Computed values

Ti2GeC (R3m) by MACE-MPA-0 (machine-learned potential) → V/N 13.4 A^3/atom
ordered SnS1.75Se0.25 (No. 160) by DFT-LDA (remark: doubtful) → m_h* (harmonic average over directions) 0.850 m_0
Hg3ZnSTe3 (R3m), +2.4% biaxial strain in the (11-20) plane, other dimensions held by SevenNet-0 (machine-learned potential) → frequency of the lowest Γ-point optical mode (negative values denote imaginary frequencies) -26.90 cm^-1
IrPdCuGa (No. 216) by HSE06 hybrid DFT → elastic modulus C44 105.8 GPa, Poisson's ratio (Voigt–Reuss–Hill average) 0.337, longitudinal wave speed c_L in a polycrystal 4.817 km s⁻¹, transverse sound velocity v_t of the polycrystalline aggregate 2.391 km s⁻¹, θ_D from the mean sound velocity 335.5 K
SrY2F8 (C2/m), -1.5% uniaxial strain along [001], other dimensions held by r2SCAN meta-GGA → frequency of the lowest Γ-point optical mode (negative values denote imaginary frequencies) 38.51 cm^-1, average electronic part of the relative permittivity 2.424, orientationally averaged refractive index in the long-wavelength limit 1.557
EuZn3In (No. 107) by HSE06 hybrid DFT → V/N 22.4 A^3/atom
SiC (No. 24) by DFT (PBEsol) → V/N 10.9 A^3/atom; vs measured: SiC (R3m): volume = 10.36 Å³/atom (diffraction)
NaMg2InSe3S (No. 8) by HSE06 hybrid DFT → maximum zone-centre phonon frequency ω_max of the modelled cell 315.0 cm^-1, energy relative to the composition-weighted average of NaMg2InSe4 and NaMg2InS4 in their I-42m forms 2.084 meV atom⁻¹